1. Ba₂Bi₃ (space group Immm, orthorhombic): r²SCAN+rVV10, Reuss's bound at 300 K BR (300 K, r2SCAN) 34.1 GPa
2. LaRu₂P₂ (space group I4/mmm, tetragonal): r²SCAN, Reuss's bound at 300 K BR (300 K, r2SCAN) 110 GPa; vs observed: bulk modulus 105 GPa (ThCr2Si2-type tetragonal (uncollapsed), single crystal, high-pressure single-crystal x-ray diffraction)
3. RbLaO₂ (space group R3̄m, rhombohedral): r²SCAN, Reuss's bound at 300 K BR (300 K, r2SCAN) 65 GPa
4. α-Zn₃V₂O₈: r²SCAN, Reuss's bound at 300 K BR (300 K, r2SCAN) 123.3 GPa; vs observed: bulk modulus 120 GPa (kagome staircase, orthorhombic, XRD under pressure)
5. inverse Heusler Fe₂CoSi (space group F4̄3m, cubic): r²SCAN, Reuss's bound at 300 K BR (300 K, r2SCAN) 203.3 GPa
6. CaZnSbH (space group P4/nmm, tetragonal): r²SCAN, Reuss's bound at 300 K BR (300 K, r2SCAN) 40 GPa
7. hexagonal TiB₂: r²SCAN, Reuss's bound at 300 K BR (300 K, r2SCAN) 248 GPa; vs observed: bulk modulus 247.5 GPa
8. Zr2BN (space group Cmcm): r²SCAN+rVV10, Reuss's bound at 300 K BR (300 K, r2SCAN) 207 GPa